## Re3 S2 Se6 W1 (P3m1, No. 156)
rVV10 results
calculated E_gap: 0.00 eV

## Al2 O6 Sc1 Y1 (Imm2, No. 44)
DFT-PBEsol results
remark: without LO-TO splitting
maximum zone-center phonon frequency (no LO-TO splitting): 759 cm-1

## Al1 C2 Mn2 (Cmmm, No. 65)
MACE-MPA-0 (machine-learned potential) results
remark: doubtful: it relaxed to a cell whose proportions differ from the given one's by over 8%
volume per atom: 8.6 A^3/atom

## cubic K2SiF6 (Fm-3m, No. 225), +1% equibiaxial strain in (001)
DFT (LDA) results
volume per atom: 12.6 A^3/atom
experiment: unstrained K2SiF6 (Fm-3m): volume = 14.95 Å³/atom (298 K, diffraction)

## ordered Mg2Hf0.5Ti0.5O4 (C2/m, No. 12)
rVV10 results
remark: doubtful
hole conductivity effective mass (directional harmonic mean): 1.815 m_e

## ordered Hf0.6Zr0.4S2 (C2/m, No. 12)
DFT-PBE results
calculated E_gap: 0.78 eV

## Br1 Cl2 K3 (P-3m1, No. 164), +2% equibiaxial strain in (0001)
PBE0 results
calculated E_gap: 6.53 eV

## In2GaAlO6 (Cm), +3% biaxial strain in the (001) plane
DFT-PBEsol results
calculated E_gap: 1.17 eV

## LiInW2O8 (C2/c), +4.5% shear strain between [100] and [010]
HSE06@PBE results
calculated minimum vertical band gap: 5.027 eV

## Au4 Li12 O11 S1 (Amm2, No. 38)
DFT-r2SCAN results
remark: doubtful: it includes the strain energy of another functional's geometry
ΔH_f: -1.44 eV/atom

## spinel CdAl2S4 (Fd-3m)
DFT-PBEsol results
a-axis length: 10.25 Å
mass per unit volume: 3.631 g/cc
mean nearest-neighbor separation: 2.433 Å
experiment: a = 10.24 Å (powder, experimental value quoted from ICSD 43025), density = 3.65 g/cm³ (spinel, phase made at high pressure)

## IrCoNi2Si4 (Pm), +3% biaxial strain in the (001) plane
DFT-PBEsol results
a-axis length: 5.353 Å
b: 3.361 Å
c: 5.692 Å
mass per unit volume: 7.797 g/cc
mean nearest-neighbor separation: 2.313 Å
smallest first-neighbour distance of silicon: 2.282 Å

## Cu2 Ta1 Ti1 (Fm-3m, No. 225)
DFT-PBE results
incompressibility: 158 GPa

## ordered PbS0.5Se0.5 (R-3m, No. 166)
optB88-vdW results
volume per atom: 28.2 A^3/atom

## Ba1 Co2 Li9 (P6/mmm, No. 191)
DFT (LDA) results
D(E) averaged from about 0.4 eV below to about 0.4 eV above E_F: 0.800 states/eV per atom
spin polarisation in the vicinity of the Fermi level: -43.84 %
maximum local spin moment: 1.167 μB

## Co2 Ni1 Pt1 Si4 (Pm, No. 6)
DFT-PBEsol results
volume per atom: 12.4 A^3/atom

## wurtzite ZnSe (P6_3mc, No. 186), +3% equibiaxial strain in (0001)
DFT-PBEsol results
a-axis length: 4.099 Å
c: 6.422 Å
mass per unit volume: 5.131 g/cc
mean nearest-neighbor separation: 2.455 Å
smallest first-neighbour distance of zinc: 2.455 Å
longest Zn bond length in the first coordination shell: 2.484 Å
experiment: unstrained ZnSe (wurtzite, P63mc): a = 3.98, c = 6.53 Å, density = 5.266 g/cm³

## rutile TiO2 (P4_2/mnm, No. 136)
SevenNet-0 (machine-learned potential) results
volume per atom: 10.7 A^3/atom
experiment: volume = 10.38 Å³/atom (diffraction)

## ordered Ge0.7Sn0.3 (Imm2, No. 44)
SevenNet-l3i5 (machine-learned potential) results
ΔH_f: 0.02 eV/atom

## Ge1 O8 Si2 Zr1 (I-4, No. 82)
AM05 results
calculated minimum vertical band gap: 2.396 eV

## Al1 B1 Ga1 P3 (Imm2, No. 44)
MACE-MPA-0 (machine-learned potential) results
lowest zone-centre optic mode frequency (negative when imaginary): 100.7 cm-1

## Pb4 Se5 Sn1 (I4/mmm, No. 139), uniaxial strain ∥ [001]: +1.6%
PET-OMAD-S (machine-learned potential) results
volume per atom: 28.4 A^3/atom

## Ca1 Cu2 O8 Sb2 Sr2 (I4/mmm, No. 139)
RPBE results
remark: doubtful: it includes the strain energy of another functional's geometry
ΔH_f: -1.46 eV/atom

## CuO, sheet, on the lattice of SnO
DFT-HSE06 results
remark: doubtful: this k-mesh is coarse for a metal
vacuum work function: 4.65 eV